DFT-r2SCAN gives Dy2RuGe2 in C2/m a density of 9.28 g/cm³, an energy above competing phases of 8 meV/atom and a states at Fermi level of 0.54 per eV per atom.
DFT-r2SCAN gives ilmenite-type ZnSnO3 in #148 an electrons' distance to the next band at their edge of 4.03 eV, a holes' least distance to the next band, among the states near their edge of 0.00 eV, a hole mass in the lightest direction of 2.26 mₑ, a hole mass in the heaviest direction of 4.65 mₑ, a distance from the holes' edge to the other spin's of 0.00 eV and a holes' distance to the next band at their edge of 0.35 eV.
r²SCAN+rVV10 predicts that Pb3SnTe4 in #221 has a formation energy of -0.43 eV/atom.
DFT-r2SCAN predicts that Zn2V2O7 in #2 (without spin polarization) has a volume of 12.8 Å³/atom. Experiment gives Zn2V2O7 (C2/m) a volume of 12.71 Å³/atom (diffraction).